With LDA, we obtain for Li2GeBr4 in I4/mmm a hole eff. mass (directional harmonic avg.) of 0.142 m_e. With r2SCAN, we obtain for Ag₅SbS₄ in #12 (-1% uniaxial deformation along [100]) a ΔE vs. the undeformed cell of 0.429 meV/atom and a σ_uniaxial (tensile > 0) of -0.691 GPa. Calculations on MgHg₂S₃ in #8 (chemically ordered, Imm2) with r2SCAN yield an energy relative to the ordered Cc structure of -0.034 meV/atom. Calculations on ordered Sn₀.₂₅Ge₀.₇₅P in #166 with vdW-DF2 (remark: doubtful: it includes the strain energy of another functional's geometry) yield a ΔHf of 0.1 eV per atom. Calculations on Y₄Co₃Pt in #123 with r2SCAN yield a theoretical Eg of 0.0 eV. Calculations on Na₆ZnSn₂ in #12 with BLYP (remark: doubtful: it includes the strain energy of another functional's geometry) yield a ΔHf of -0.2 eV per atom. With TM, we obtain for Pd₂Si in #189 (+1.5% uniaxial deformation along [11-20]) a near-Fermi-level density of states (DOS, window half-width ≈ 0.2 eV) of 0.210 states/eV per atom. Calculations on Fe₃IrSi₄ in #146 with r2SCAN yield a ΔHf of -0.4 eV per atom. With HSE06+D3, we obtain for Bi₃SbSe₂Te₄ in #6 (ε_biax = +2% in the (010) plane) a cell length a of 7.536 angstrom, a b-axis length of 4.230 angstrom, a unit-cell parameter c of 10.71 angstrom, a ρ of 7.092 g/cc, a mean NN distance of 2.992 angstrom and a shortest center-to-vertex distance in the Se coordination polyhedron of 3.013 angstrom. With PBEsol, we obtain for Au2Cu3 in R-3m a near-Fermi-level density of states (DOS, window half-width ≈ 0.2 eV) of 0.302 states/eV per atom. With PET-OMat-S (machine-learned potential), we obtain for CsVCl₃ in #194 (ε_biax = +0.5% in the (0001) plane) a cell volume per atom of 30 Å^3/atom. Experiment gives unstrained CsVCl3 (P63/mmc) a volume of 26.79 Å³/atom (diffraction). Calculations on Sr2CoN2O8 in C2/m (at 8 GPa) with r2SCAN (remark: doubtful: the cells may be in different spin or electronic states, so their differences needn't come from the stated change) yield a cell volume per atom of 12 Å^3/atom. Calculations on CdI2-type SiS2 in P-3m1 (at 8 GPa) with LDA yield an average electron effective mass of 0.30 m_e. With revTPSS, we obtain for Sn₂Si₄GeC in #6 (at a pressure of 6 GPa) a near-Fermi-level density of states (DOS, window half-width ≈ 0.2 eV) of 0.129 states/eV per atom. Calculations on La₄Ag₂PbGa in #166 (+3.6% uniaxial deformation along [11-20]) with MS0 yield a near-Fermi-level density of states (DOS, window half-width ≈ 0.2 eV) of 0.960 states/eV per atom. Calculations on NaLaIn₂I₆ in #146 with PBEsol yield a hole eff. mass (directional harmonic avg.) of 1.098 m_e, a Voigt–Reuss–Hill shear modulus of 3.07 GPa, a VRH Young's modulus of 8.56 GPa, a c11 of 19.96 GPa and a c12 of 15.38 GPa.